First-principles data

## SnZrSiO6 (P2)
PBE results
average distance from the Zr site to its 4 nearest neighbors: 1.958 Å

## NaSr₂LaTi₄O₁₂ (P-42m), -0.8% biaxial strain in the (001) plane
PBE results
unit-cell parameter a: 5.476 Å
unit-cell edge length c: 7.935 Å
crystal density: 5.028 g cm⁻³
mean distance to the closest neighbouring atom: 2.086 Å
shortest La–neighbor distance in the first coordination shell: 2.516 Å
maximum distance from La to its first-shell neighbors: 2.949 Å

## 2H-TaS2 (P63/mmc), at 1.5 GPa
PBE+D3(BJ) results
remark: without LO-TO splitting
highest Γ-point phonon frequency: 405 cm-1
experimental value: TaS2 (2H, P63/mmc) at ambient pressure: highest zone-centre phonon 400 cm⁻¹ (Raman spectroscopy)

## TiNbMoSi6 (P2), +2.4% biaxial strain in the (001) plane
PBEsol results
electronic density of states near the Fermi level (within about 0.2 eV): 0.339 states/eV per atom
energy difference ΔE with respect to the unstrained lattice: 21.23 meV atom⁻¹
avg. in-plane stress (+ = tension): 10.00 GPa

## Sn₂S₃Se (Imm2), +1.5% biaxial strain in the (001) plane, other dimensions held
HSE06@PBE results
calculated energy gap: 1.5 eV

## SrCa₂F₆ (I4/mmm), +3% uniaxial strain along [100]
PET-OMAD-S (machine-learned potential) results
energy difference ΔE with respect to the unstrained lattice: 3.618 meV atom⁻¹
uniaxial stress σ (positive in tension): 2.681 GPa

## chromium thiobromide (CrSBr) (Pmmn), at 4 GPa
LDA results
maximum site-projected spin moment: 2.638 Bohr magnetons
experimental value: CrSBr (orthorhombic FeOCl-type, Pmmn) at ambient pressure: ordered moment 3.09 μB (for Cr, 1.8 K, neutron powder diffraction)

## Cu₂Co₃MoO₈ (R-3m)
PBE+U results
magnetic moment: 0.5 Bohr magnetons per atom